formula & space group & case & method & remark & result & expt. \\
\hline
(100)-oriented ordered ZnS0.6Se0.4 surface & Imm2 & 7.7 Å thin film & sX-LDA & - & CBM depth below vacuum 3.63 eV & - \\
In3Ga4P7 & R3m & Sn substituting for Ga (site 4 of 4), 1 in 12 & DFT-r2SCAN & doubtful: the k-mesh, or the interpolation on it, may be too coarse & average nearest-neighbor distance at the 4-coordinate dopant site 2.577 Å & - \\
MoSi2-type AlCr2 & - & Mo_Cr defect, doped with 10% molybdenum & DFT (LDA) & - & electronic density of states near the Fermi level (within about 0.4 eV) 0.778 states/eV per atom & - \\
potassium cesium antimonide (CsK2Sb) & Fm-3m & Na_Cs defect, 1 out of 8 & PET-MAD-S 1.6 (machine-learned potential) & - & substitution energy E_sub 0.59 eV & - \\
yttrium disilicide (YSi2) & P6/mmm & Al_Si defect, 1 out of 24 & DFT-PBEsol & - & substitution energy E_sub -0.02 eV & - \\
Fe3CoPt4 & P4/mmm & - & PET-OMat-S (machine-learned potential) & without LO-TO splitting & maximum zone-center phonon frequency (no LO-TO splitting) 250 cm⁻¹ & - \\
ZnPb3STe3 & Amm2 & - & HSEsol & - & CBM effective mass 0.22 mₑ & - \\
W3TaS4Se4 & Cm & Cl_Se defect (site 4 of 4), 1 out of 8 & HSE06+D3(BJ) & doubtful: it includes the strain energy of another functional's geometry & substitution energy E_sub -0.94 eV & - \\
(110)-oriented Rh4Sc5La surface & P4/mmm & 9.1 Å thin film & optB88-vdW & doubtful: it includes the strain energy of another functional's geometry & surface energy per unit area 1.46 J/m^2 & - \\
Al2PtCa & - & (11-20) film, about 9 Å thick, orientation given in the ordered crystal's axes, with gallium in place of the outermost aluminum & DFT-r2SCAN & - & WF 3.82 eV & - \\
CZSiS (Cu2ZnSiS4) & Pc & - & DFT-HSE06 & - & theoretical maximum gap around the Fermi energy 3.059 eV; theoretical occupied-unoccupied gap 3.059 eV & Cu2ZnSiS4 (α): band gap 3.0 eV (approximate value) \\
Cd4Al6O12S & I-43m & neutral He interstitial, 46-atom cell & DFT-HSE06 & - & theoretical maximum gap around the Fermi energy 4.386 eV; theoretical occupied-unoccupied gap 4.386 eV & - \\
BiKSSe & R3m & Va_Se^{0} defect, pure-element reservoirs, 28-atom supercell & DFT-HSE06 & - & E_form 2.19 eV & - \\
beta-cuprous iodide & P-3m1 & - & DFT (LDA) & - & hole eff. mass (directional harmonic avg.) 0.683 mₑ & CuI (γ, F-43m): hole mass 1.4 m_e \\
NbFe2Te3 & P21/m & - & DFT-HSE06 & - & electronic density of states near the Fermi level (within about 0.4 eV) 0.184 states/eV per atom; degree of spin polarisation around EF -41.23 %; maximum local spin moment 3.147 Bohr magnetons & - \\
AlIn2Sc3N6 & P-3m1 & Va_In^{0} defect, supercell size: 36 atoms & DFT-PBEsol & doubtful & total spin moment per cell 0.212 Bohr magnetons; maximum local spin moment 0.031 Bohr magnetons & - \\
Rb4K2AsBi & P3m1 & - & optB88-vdW & doubtful: it includes the strain energy of another functional's geometry & alloy formation enthalpy from the P-6m2 parent compounds K6AsBi and Rb6AsBi 11.76 meV atom⁻¹ & - \\
Lu2Si2O7 & C2/m & Be substituting for Si, 1 in 6 & DFT-PBEsol & - & total spin moment per cell 2 Bohr magnetons; maximum local spin moment 0.392 Bohr magnetons & - \\
brookite (titania) & - & - & SevenNet-l3i5 (machine-learned potential) & - & atomic volume 11.0 A^3/atom & volume 10.72 Å³/atom (diffraction) \\
Pt2AuAg8 & C2/m & - & EAM (force field) & - & K0 121 GPa & - \\
VMoNb2S8 & P-6m2 & Se_S defect (site 2 of 4), 1 out of 24 & r2SCAN+D3(BJ)-ATM & - & electronic density of states near the Fermi level (within about 0.4 eV) 0.283 states/eV per atom; degree of spin polarisation around EF -35.16 %; total spin moment per cell 7.665 Bohr magnetons; maximum local spin moment 1.019 Bohr magnetons & - \\
TiAl2 & Cmmm & Mn substituting for Al (site 1 of 3), 1 in 24 & DFT-PBEsol & doubtful & total spin moment per cell 1.883 Bohr magnetons & - \\
MgPd2Ag & P4/mmm & Li substituting for Pd, 1 in 16 & DFT-r2SCAN & - & lattice parameter a 4.138 Å; lattice constant c 3.688 Å; average nearest-neighbor distance at the 12-coordinate dopant site 2.826 Å; per-atom volume change ΔV/V0 -0.105 % & - \\
gallium(III) arsenide (GaAs) & - & Cu_Ga defect, 1 out of 16 & SevenNet-0+D3(BJ) (machine-learned potential) & - & substitution energy E_sub 1.34 eV & - \\